According to PBE, NaCl-type thallium bromide has a ρ of 6.110 g/cc, a mean NN distance of 3.380 Å, an a-axis lattice constant of 6.761 Å and an avg. NN distance at the Br site (6 neighbors) of 3.380 Å. Experiment gives TlBr (Fm-3m) a = 6.56 Å (film). Experiment gives TlBr (Pm-3m) a density of 7.5 g/cm³ (298 K).
According to PBE, hieratite (potassium hexafluorosilicate) (biaxially strained by +2% in the (001) plane) has a ρ of 2.516 g/cc, a mean NN distance of 1.993 Å, a shortest Si–X distance (X in the first shell) of 1.713 Å, a maximum first-shell bond length around silicon of 1.720 Å and a relative change in the (001) interplanar spacing of -1.651 %. As measured, unstrained K2SiF6 (hieratite, Fm-3m) has a density of 2.75 g/cm³.
At the PBEsol level, cubic SrTiO3 (space group Pm-3m) (+1% uniaxial strain along [110]) shows a ρ of 5.145 g/cc, a mean NN distance of 2.107 Å, a shortest O–X distance (X in the first shell) of 1.941 Å, a maximum first-shell bond length around oxygen of 1.953 Å and a mean ε_trans of -0.236 %. When unstrained SrTiO3 (Pm-3m) is measured, the density is 5.13 g/cm³ (synthetic).
At the PBEsol level, spinel ZnSc₂O₄ (biaxially strained by -1% in the (001) plane) shows a ρ of 4.479 g/cc, a mean NN distance of 2.030 Å, a shortest Sc–X distance (X in the first shell) of 2.090 Å, a maximum first-shell bond length around scandium of 2.103 Å and a relative change in the (001) interplanar spacing of 1.011 %.
According to PBEsol, AlMoCo₂ (space group #65) has a ρ of 8.267 g/cc, a mean NN distance of 2.531 Å, an a-axis lattice constant of 5.462 Å, a b-axis lattice constant of 6.664 Å, a c-axis lattice parameter of 2.658 Å and an avg. NN distance at the Al site (12 neighbors) of 2.585 Å.
At the PBEsol level, LaFeO3 (space group Pm-3m) shows a ρ of 7.304 g/cc, a mean NN distance of 2.061 Å, an a-axis lattice constant of 3.807 Å and an avg. NN distance at the La site (12 neighbors) of 2.692 Å. In the lab, LaFeO3 (perovskite, Pnma) shows a density of 6.631 g/cm³ (from unit-cell volume).
According to PBEsol, Co₂PtPdSi₄ (space group #6) has a ρ of 8.502 g/cc, a mean NN distance of 2.293 Å, an a-axis lattice constant of 5.282 Å, a b-axis lattice constant of 3.323 Å, a c-axis lattice parameter of 5.917 Å and a conventional unit cell angle β of 90.07 °.
At the PBEsol level, Sr3GeS (space group P3m1) shows a ρ of 3.588 g/cc, a mean NN distance of 3.018 Å, an a-axis lattice constant of 4.848 Å, a c-axis lattice parameter of 8.357 Å and an avg. NN distance at the S site (7 neighbors) of 3.382 Å.
At the PBE level, Pb3Zr2O7 (space group I4/mmm) shows a ρ of 8.197 g/cc, a mean NN distance of 2.213 Å, an a-axis lattice constant of 4.184 Å, a c-axis lattice parameter of 21.20 Å and an average distance from the Pb site to the atoms in its nearest-neighbour shell of 2.859 Å.
According to r²SCAN, ScGaAl₂Sb₄ (space group #8) has a ρ of 4.381 g/cc, a mean NN distance of 2.693 Å, an a-axis lattice constant of 14.87 Å, a b-axis lattice constant of 4.397 Å, a c-axis lattice parameter of 7.707 Å and a conventional unit cell angle β of 99.36 °.
At the PBE level, B2 rubidium bromide shows a ρ of 3.712 g/cc, a mean NN distance of 3.635 Å, an a-axis lattice constant of 4.198 Å and an avg. NN distance at the Rb site (8 neighbors) of 3.635 Å. Experiment gives RbBr (face-centred cubic, Fm-3m) a density of 3.35 g/cm³.
At the PBEsol level, ScY₂AlN₄ (space group #111) shows a ρ of 4.269 g/cc, a mean NN distance of 2.051 Å, an a-axis lattice constant of 4.972 Å, a c-axis lattice parameter of 4.811 Å and an avg. NN distance at the Y site (4 neighbors) of 2.231 Å.
According to PBE, Cs₄SnO₄ (space group #15) has a ρ of 4.785 g/cc, a mean NN distance of 2.424 Å, an a-axis lattice constant of 7.536 Å, a b-axis lattice constant of 13.48 Å, a c-axis lattice parameter of 10.26 Å and a conventional unit cell angle β of 107.8 °.
At the PBE level, Ga2Al2Sb3As (space group Amm2) shows a ρ of 4.635 g/cc, a mean NN distance of 2.579 Å, an a-axis lattice constant of 8.641 Å, a b-axis lattice constant of 8.634 Å and a c-axis lattice parameter of 12.17 Å.
At the rev-vdW-DF2 level, Ge₂NF (space group #31) shows a ρ of 5.039 g/cc, a mean NN distance of 2.058 Å, an a-axis lattice constant of 3.180 Å, a b-axis lattice constant of 8.784 Å, a c-axis lattice parameter of 4.206 Å and an avg. NN distance at the F site (2 neighbors) of 2.127 Å.
At the PBE level, Ca₂ZrTiO₆ (space group #25) shows a ρ of 3.787 g/cc, a mean NN distance of 2.002 Å, an a-axis lattice constant of 3.891 Å, a b-axis lattice constant of 7.736 Å, a c-axis lattice parameter of 4.592 Å and an avg. NN distance at the Ca site (12 neighbors) of 2.857 Å.
According to PBEsol, antiperovskite Cr₃GaN (space group #221) (biaxially strained by +2% in the (001) plane) has a ρ of 7.172 g/cc, a mean NN distance of 2.055 Å, a shortest N–X distance (X in the first shell) of 1.869 Å, a maximum first-shell bond length around nitrogen of 1.927 Å and a relative change in the (001) interplanar spacing of -1.030 %.
At the PBEsol level, zirconium titanate (space group #141) shows a ρ of 4.605 g/cc, a mean NN distance of 1.850 Å, an a-axis lattice constant of 6.791 Å, a c-axis lattice parameter of 6.352 Å and an avg. NN distance at the Zr site (8 neighbors) of 2.232 Å. In experiments on ZrTiO4 (orthorhombic, Pbcn), the density is 5.06 g/cm³.
At the PBE+D3(BJ) level, ReSSe (space group #187) shows a ρ of 9.205 g/cc, a mean NN distance of 2.452 Å, an a-axis lattice constant of 3.149 Å, a c-axis lattice parameter of 24.98 Å and an avg. NN distance at the Re site (6 neighbors) of 2.470 Å.
According to PBEsol, Ca₂TiSnO₆ (space group #123) has a ρ of 4.665 g/cc, a mean NN distance of 2.106 Å, an a-axis lattice constant of 5.559 Å, a c-axis lattice parameter of 3.948 Å and an avg. NN distance at the Ca site (12 neighbors) of 2.784 Å.
According to PBEsol, As₂Sb₂S₃Te₃ (space group #8) has a ρ of 5.571 g/cc, a mean NN distance of 2.626 Å, an a-axis lattice constant of 19.42 Å, a b-axis lattice constant of 3.951 Å, a c-axis lattice parameter of 6.839 Å and a conventional unit cell angle β of 97.61 °.
According to r²SCAN, face-centered cubic lanthanum has a ρ of 6.227 g/cc, a mean NN distance of 3.742 Å, an a-axis lattice constant of 5.292 Å and a minimum nearest-neighbour distance for La of 3.742 Å. In the lab, it shows a density of 6.15 g/cm³ (fcc, 293 K) and a = 5.305 Å (fcc, polycrystal, 293 K, X-ray diffraction).
According to PBEsol, MgSnO₂ (space group #156) has a ρ of 4.629 g/cc, a mean NN distance of 2.071 Å, an a-axis lattice constant of 3.380 Å, a c-axis lattice parameter of 12.69 Å and an avg. NN distance at the Sn site (4 neighbors) of 2.427 Å.
According to PBEsol, TiMoRh₃Co₃ (space group #115) has a ρ of 10.48 g/cc, a mean NN distance of 2.582 Å, an a-axis lattice constant of 3.685 Å, a c-axis lattice parameter of 7.345 Å and an avg. NN distance at the Rh site (12 neighbors) of 2.607 Å.